First-principles data

PBEsol run on Hf1 O4 Sn1 (space group Cmmm) finished: calculated minimum direct band gap = 2.298 eV
r²SCAN run on CdZn2In2O6 (space group R3m), +1.5% biaxial strain in the (11-20) plane finished: calculated minimum direct band gap = 0.772 eV
HSE06 run on Cd2 Cu1 Ga1 Se4 (space group I4̄), ε_biax = -3.6% in the (110) plane, all other strains zero finished: calculated minimum direct band gap = 1.373 eV, energy relative to the unstrained structure = 28.77 meV/atom, mean in-plane stress σ_∥ (positive = tensile) = -5.435 GPa
HISS run on Hg3 Mg1 Te5 Zn1 (space group R3m) finished: calculated minimum direct band gap = 0.912 eV, m_h* (harmonic average over directions) = 0.169 m_e
evGW0@r2SCAN run on Br1 Cl1 H2 K4 (space group P2/m), at 8 GPa finished: calculated minimum direct band gap = 7.670 eV
LDA run on In2 Li1 Sb1 Te2 (space group I4̄m2) finished: calculated minimum direct band gap = 0.230 eV
HSE06 run on Al1 P1 Si1 (space group R3m) finished: calculated minimum direct band gap = 2.645 eV
CAM-B3LYP run on In1 N1 finished: calculated minimum direct band gap = 3.473 eV; vs measured: band gap 0.67 eV (wurtzite, 300 K)
HSE06 run on Se1 Sn5 Te4 (space group R3̄m) (remark: doubtful: the gap is so narrow that the bands may be crossed or inverted) finished: calculated minimum direct band gap = 0.124 eV
HSE06 run on polar orthorhombic ZrO₂, +1% isotropic strain within the (010) plane finished: calculated minimum direct band gap = 5.585 eV; vs measured: unstrained ZrO2 (monoclinic, P21/c): smallest direct gap 5.3 eV (electron energy loss spectroscopy)
HSE06 run on B1 C4 Li1 N4 (space group P4̄3m) finished: calculated minimum direct band gap = 8.167 eV
HSE06 run on Cd6 Hg1 Se3 Te4 (space group R3m) finished: calculated minimum direct band gap = 0.737 eV, m_h* (harmonic average over directions) = 0.234 m_e
HSE06 run on Cd4Zn4S5Se3 (space group P3m1) finished: calculated minimum direct band gap = 1.598 eV
M11-L run on Al7As4Sb3 (space group R3m), on the lattice of Al7P4Sb3 finished: calculated minimum direct band gap = 1.500 eV
HSE06 run on Ag2PbSnCl6 (space group R3) finished: calculated minimum direct band gap = 4.161 eV, m_h* (harmonic average over directions) = 2.077 m_e, isotropic shear modulus μ (Hill approximation) = 3.00 GPa, VRH Young's modulus = 8.42 GPa, elastic modulus C11 = 24.09 GPa, elastic modulus C12 = 18.67 GPa
MGGAC run on Al5As4Sb (space group R3m), on the lattice of Ga5As4Sb finished: calculated minimum direct band gap = 2.132 eV